| crystal | space group | system | method | remark | cell volume per atom [A^3/atom] | experimental value |
|---|---|---|---|---|---|---|
| ZrIrAgAl | F-43m, no. 216 | - | DFT (r2SCAN) | - | 16.8 | - |
| Ti2Pt2SnSi | P-4m2 | - | hybrid DFT (HSE06) | - | 18.1 | - |
| NbV3O10 | P1, no. 1 | - | SevenNet-0 (machine-learned potential) | - | 20.3 | - |
| Ca2MgTe3 | P-3m1 | - | DFT-PBEsol | - | 29.3 | - |
| ceria (CeO2) | Fm-3m | +2% biaxial strain in the (001) plane | DFT-PBEsol | - | 13.5 | unstrained CeO2 (Fm-3m): volume = 13.18 Å³/atom (298 K, diffraction) |
| Cu2SnGeAs4 | I-4 | - | SevenNet-0 (machine-learned potential) | - | 23.6 | - |
| W3Mo3Al2 | P-4m2 | - | DFT-PBEsol | - | 15.2 | - |
| LaCoNiP2 | I-4m2, no. 119 | +1% (001) biaxial strain | HSE12 | doubtful: it relaxed to a cell whose proportions differ from the given one's by over 8% | 16.1 | - |
| RuCu2Al4 | I4/mmm, no. 139 | - | MS1 | - | 14.4 | - |
| Cs4TeHI | I4mm, no. 107 | - | DFT-PBEsol | - | 45.1 | - |
| In2NP | P3m1, no. 156 | - | GAM | - | 21.3 | - |
| BaSrPtBr | P21/m, no. 11 | - | hybrid DFT (HSE06) | - | 33.1 | - |
| TaNbSiC3 | P3m1, no. 156 | - | DFT (r2SCAN) | - | 12.9 | - |
| ordered YSc0.5In0.5N2 | P4/mmm, no. 123 | -1.5% (001) biaxial strain | DFT-PBEsol | - | 12.9 | - |
| NbAgCo3Ni | R3m, no. 160 | +1.5% (0001) biaxial strain | CHGNet 0.3.0 (machine-learned potential) | - | 13.0 | - |
| Ac4N2TeSeI2 | Cm, no. 8 | - | DFT-PBEsol | - | 32.0 | - |